Compound; Space group; System; Theory; Remark; Result; measured
WMo3Se8; P-6m2; +1.5% uniaxial strain along [11-20], other dimensions held; r2SCAN+D3(BJ); -; calculated band gap 0.96 eV; -
AlCuPtTi; F-43m; -; DFT-PBEsol; -; bulk modulus 180 GPa; -
MoSe8TiW2; Pmm2; -; rVV10; -; lowest optical phonon at the zone centre (negative if imaginary) 20.55 cm⁻¹; -
ordered MnS0.8Se0.2; Cm; -; DFT-HSE06; not the ground state; volume 23.6 Å³ per atom; -
ordered NbNiSi0.25Ge0.75; I4mm; -0.75% strain applied along the [110] axis; DFT-HSE06; -; calculated band gap 0.00 eV; -
TiSi (titanium monosilicide); P63/mmc; -; HISS; -; "density of states within about 0.2 eV of the Fermi level 0.378 states/eV per atom; mean Fermi velocity 7.226 10⁵ m/s"; -
AuCsSeTeZn; C2/m; -; DFT-PBEsol; -; formation energy -0.62 eV per atom; -
MoP (molybdenum monophosphide); P-6m2; +2.4% strain applied along the [1-100] axis; rVV10; -; calculated band gap 0.00 eV; unstrained MoP (P-6m2): band gap 0 eV (a metal, no gap)
N2O2S3; C2/c; external pressure of 6 GPa; RS-DDH; -; calculated smallest direct gap 2.090 eV; -
Cu6Ge2S; P-62m; in the Pd6Ge2S lattice; DFT-HSE06; -; calculated band gap 0.00 eV; -
ordered Ba0.5Sr0.5NiO3; Fm-3m; -; HSE12s; doubtful; "density of states within about 0.4 eV of the Fermi level 0.203 states/eV per atom; highest zone-centre vibration of the computed cell 483.0 cm⁻¹"; -
chalcopyrite zinc tin diarsenide; I-42d; biaxially strained by +0.5% in the (001) plane; PET-MAD-S 1.6 (machine-learned potential); -; lowest optical phonon at the zone centre (negative if imaginary) 72.15 cm⁻¹; -